| Crystal | Space group | Case | Theory | Remark | Result | lab value |
|---|---|---|---|---|---|---|
| CsRbHgSn | Amm2 | neutral Hg interstitial, 32-atom cell | LDA | - | calculated width of the largest electronic gap close to EF 0.332 eV; calculated ε(lowest unoccupied) − ε(highest occupied) 0.332 eV | - |
| Rb2NaRhBr6 | P-3m1 | neutral Br vacancy, 30-atom cell | HSE06 | - | calculated width of the largest electronic gap close to EF 2.209 eV; calculated ε(lowest unoccupied) − ε(highest occupied) 2.209 eV; net spin magnetization integrated over the cell 1 Bohr magnetons; highest spin moment of any atom 0.759 Bohr magnetons | - |
| Ga₃AlP₄ | C222₁ | Zn dopant on a Ga site (Zn(Ga)) (site 1 of 2), 1 in 12 | LDA | - | calculated width of the largest electronic gap close to EF 1.451 eV; calculated ε(lowest unoccupied) − ε(highest occupied) 0.000 eV | - |
| In2V2O7 | C2/m | - | AM05 | - | calculated width of the largest electronic gap close to EF 2.139 eV; calculated ε(lowest unoccupied) − ε(highest occupied) 0.140 eV | - |
| Ca4Al6O13 | I-43m | Ti substituting for Al, 1 in 12 | LC-ωPBE | doubtful | calculated width of the largest electronic gap close to EF 7.007 eV | - |
| cotunnite-type SnCl₂ | - | - | HSE06@PBE | - | calculated width of the largest electronic gap close to EF 3.919 eV; calculated ε(lowest unoccupied) − ε(highest occupied) 3.919 eV | band gap = 3.9 eV (300 K, diffuse reflectance) |
| SnGe₂SiO₈ | P2/m | Sb dopant on a Ge site (Sb(Ge)), 1 in 8 | r²SCAN | - | calculated width of the largest electronic gap close to EF 2.187 eV; calculated ε(lowest unoccupied) − ε(highest occupied) 0.000 eV | - |
| HfSiC₂ | P6₃mc | - | HSE06 | - | calculated width of the largest electronic gap close to EF 1.716 eV; calculated ε(lowest unoccupied) − ε(highest occupied) 1.716 eV | - |
| Rb₂GeF₆ | P6₃mc | - | HSE06 | - | calculated width of the largest electronic gap close to EF 8.724 eV; calculated ε(lowest unoccupied) − ε(highest occupied) 8.724 eV | - |
| RbSb | P2₁2₁2₁ | - | GW (G0W0 from r2SCAN) | - | calculated width of the largest electronic gap close to EF 1.399 eV; calculated ε(lowest unoccupied) − ε(highest occupied) 1.399 eV | band gap = 0.88 eV |
| TaCoSi | F4̄3m | Nb dopant on a Ta site (Nb(Ta)), 1 in 8 | HSE06 | - | calculated width of the largest electronic gap close to EF 1.819 eV; calculated ε(lowest unoccupied) − ε(highest occupied) 1.819 eV | - |
| Bi₃InS₆ | Cmc2₁ | - | DD-r2SCANH | - | calculated width of the largest electronic gap close to EF 2.176 eV; calculated ε(lowest unoccupied) − ε(highest occupied) 2.176 eV | - |